Crystal  Space group  System  Theory  Remark  Result  measured
ZnTe  P6422  -  HSE06  -  calculated band-gap energy 1.28 eV  ZnTe (F-43m): band gap = 2.26 eV
PbMnAg$_{2}$S$_{4}$  No. 121  -  r2SCAN-L  doubtful: it includes the strain energy of another functional's geometry  formation energy per atom -0.41 eV atom⁻¹  -
CuLa  No. 166  on the lattice of SrCu  r2SCAN  -  electronic density of states near the Fermi level (within about 0.2 eV) 0.956 states/eV per atom; ħω_p,c 1.893 eV; (ρλ)_avg over directions 22.82 10⁻¹⁶ Ω m²; basal-plane ρλ 20.12 10⁻¹⁶ Ω m²; out-of-plane (c-axis) ρλ product 31.16 10⁻¹⁶ Ω m²  -
PbClI  No. 156  -  rVV10  -  lowest optical-branch frequency at the BZ center (negative for an imaginary mode) 62.40 cm-1  -
MgZn2N2  P-3m1  -1% biaxial strain in the (0001) plane  r2SCAN  -  ΔE vs. the undeformed cell 2.208 meV/atom; mean in-plane stress σ$_{∥}$ (positive = tensile) -3.130 GPa  -
Ag$_{3}$CuNi  No. 8  -  r2SCAN  -  shortest center-to-vertex distance in the Ni coordination polyhedron 2.671 Å; maximum distance from Ni to its first-shell neighbors 2.831 Å  -
Cd2HgZnSe4  Amm2  -  HSE06  -  calculated minimum direct band gap 1.091 eV; harmonic average of the effective mass of holes over crystal directions 0.234 m₀  -
LiYSSe  No. 35  -  r2SCAN  -  harmonic average of the effective mass of holes over crystal directions 0.492 m₀  -
In$_{2}$Ni  No. 225  on the lattice of PdIn2  r2SCAN  -  mean distance to the closest neighbouring atom 2.769 Å; average distance from the Ni site to its 8 nearest neighbors 2.769 Å  -
Sn$_{2}$CuAuPd  No. 156  -  r2SCAN  -  mean atomic volume 19.2 Å3/atom  -
ZnFeSe2  P-4m2  -  HSE06  not the ground state; doubtful  calculated band-gap energy 1.32 eV  -
RhCo$_{4}$  No. 87  +2% biaxial strain in the (001) plane  r2SCAN  -  calculated band-gap energy 0.00 eV  -
Pb3SeTe2  Immm  -  LDA  -  calculated minimum direct band gap 0.288 eV  -
As$_{2}$Se$_{5}$  No. 43  -  PBEsol  -  lattice parameter along the a axis 11.75 Å; b-axis lattice constant 29.70 Å; lattice parameter c 5.892 Å; calculated density 3.520 g/cc; mean distance to the closest neighbouring atom 2.380 Å  As2Se5 (amorphous, glass): density = 4.53 g/cm³
TaRhPdAg  Pmmm  -  PET-MAD-S 1.6 (machine-learned potential)  -  B$_{0}$ 177 GPa  -
TeSbBr  No. 156  -  PET-OMat-S+D3(BJ) (machine-learned potential)  without LO-TO splitting  highest Γ-point phonon frequency 189 cm-1  -